First-principles data

tetragonal ZrSe (space group No. 129)
functional: GFN1-xTB (tight binding)
remark: doubtful: it relaxed to a cell whose proportions differ from the given one's by over 8%; without LO-TO splitting
maximum zone-center phonon frequency (no LO-TO splitting): 139 cm^-1

tetragonal BaFe2C2 (space group No. 139), -3% biaxial strain in the (001) plane
functional: MACE-MPA-0 (machine-learned potential)
remark: without LO-TO splitting
maximum zone-center phonon frequency (no LO-TO splitting): 555 cm^-1

TaCo2Al (space group Fm-3m), -0.75% biaxial strain in the (001) plane
functional: GGA-PBEsol
remark: without LO-TO splitting
maximum zone-center phonon frequency (no LO-TO splitting): 330 cm^-1

cubic Fe2GaV (space group No. 225), -1.5% biaxial strain in the (001) plane
functional: HSE06 hybrid DFT
remark: without LO-TO splitting
maximum zone-center phonon frequency (no LO-TO splitting): 348 cm^-1

monoclinic SrPb5Te6 (space group No. 12), +4.5% biaxial strain in the (010) plane, other dimensions held
functional: r2SCAN meta-GGA
remark: without LO-TO splitting
maximum zone-center phonon frequency (no LO-TO splitting): 104 cm^-1

hexagonal Ti2RuNiAl2 (space group No. 187)
functional: GGA-PBEsol
remark: without LO-TO splitting
maximum zone-center phonon frequency (no LO-TO splitting): 377 cm^-1

CaLaIrCu (space group Amm2)
functional: PET-MAD-S 1.6 (machine-learned potential)
remark: without LO-TO splitting
maximum zone-center phonon frequency (no LO-TO splitting): 183 cm^-1

cubic MgSnTe (space group No. 216)
functional: GGA-PBEsol
remark: without LO-TO splitting
maximum zone-center phonon frequency (no LO-TO splitting): 113 cm^-1

monoclinic IrAgCu3 (space group No. 8)
functional: PET-OMAD-S (machine-learned potential)
remark: without LO-TO splitting
maximum zone-center phonon frequency (no LO-TO splitting): 243 cm^-1

orthorhombic TaWB (space group No. 63)
functional: PET-MAD-S 1.6 (machine-learned potential)
remark: without LO-TO splitting
maximum zone-center phonon frequency (no LO-TO splitting): 614 cm^-1

trigonal InGa5As3Sb3 (space group No. 156), +1.6% biaxial strain in the (0001) plane
functional: r2SCAN meta-GGA
remark: without LO-TO splitting
maximum zone-center phonon frequency (no LO-TO splitting): 250 cm^-1

MgAgIn (space group F-43m)
functional: DFT-LDA
remark: without LO-TO splitting
maximum zone-center phonon frequency (no LO-TO splitting): 206 cm^-1

rhombohedral Ba4N2HBr (space group No. 166), +1.5% biaxial strain in the (0001) plane, other dimensions held
functional: r2SCAN meta-GGA
remark: without LO-TO splitting
maximum zone-center phonon frequency (no LO-TO splitting): 695 cm^-1

As4Se4Br3Cl (space group Cm)
functional: PET-MAD-S 1.6+D3(BJ) (machine-learned potential)
remark: without LO-TO splitting
maximum zone-center phonon frequency (no LO-TO splitting): 271 cm^-1

cubic LiVCoAl (space group No. 216), -1.2% biaxial strain in the (001) plane
functional: HSE06 hybrid DFT
remark: without LO-TO splitting
maximum zone-center phonon frequency (no LO-TO splitting): 556 cm^-1

1T-TiTe2 (space group No. 164), +3% shear strain between [1-100] and [11-20]
functional: r²SCAN+D3(BJ)
remark: without LO-TO splitting
maximum zone-center phonon frequency (no LO-TO splitting): 274 cm^-1

rutile SnO2 (space group P42/mnm), -3.6% biaxial strain in the (100) plane
functional: DFT-LDA
remark: without LO-TO splitting
maximum zone-center phonon frequency (no LO-TO splitting): 773 cm^-1
experiment: unstrained SnO2 (rutile, P42/mnm): highest zone-centre phonon 776 cm⁻¹ (single crystal, B2g, Raman)

rhombohedral In3GaAlN5 (space group No. 160), +3% biaxial strain in the (10-10) plane, other dimensions held
functional: PET-OMat-S (machine-learned potential)
remark: without LO-TO splitting
maximum zone-center phonon frequency (no LO-TO splitting): 678 cm^-1

hexagonal YFI2 (space group No. 194), +3% biaxial strain in the (11-20) plane
functional: HSE06+D3
remark: without LO-TO splitting
maximum zone-center phonon frequency (no LO-TO splitting): 298 cm^-1

rhombohedral ScSbNi2O6 (space group No. 146), -1.5% biaxial strain in the (11-20) plane
functional: HSE06 hybrid DFT
remark: not the ground state; without LO-TO splitting
maximum zone-center phonon frequency (no LO-TO splitting): 742 cm^-1
experiment: unstrained ScSbNi2O6 (R3): highest zone-centre phonon 723 cm⁻¹ (polycrystal, unpolarised Raman)

InGaN2 (space group R3m)
functional: PET-MAD-S 1.6 (machine-learned potential)
remark: without LO-TO splitting
maximum zone-center phonon frequency (no LO-TO splitting): 702 cm^-1

monoclinic CdHg4Se4Te (space group No. 8)
functional: MACE-MPA-0 (machine-learned potential)
remark: without LO-TO splitting
maximum zone-center phonon frequency (no LO-TO splitting): 159 cm^-1

orthorhombic SbNS2Cl6 (space group No. 71), at 1.5 GPa
functional: PBEsol+D3
remark: without LO-TO splitting
maximum zone-center phonon frequency (no LO-TO splitting): 1519 cm^-1

tetragonal YPd5Ge (space group No. 123)
functional: PET-OMAD-S (machine-learned potential)
remark: without LO-TO splitting
maximum zone-center phonon frequency (no LO-TO splitting): 240 cm^-1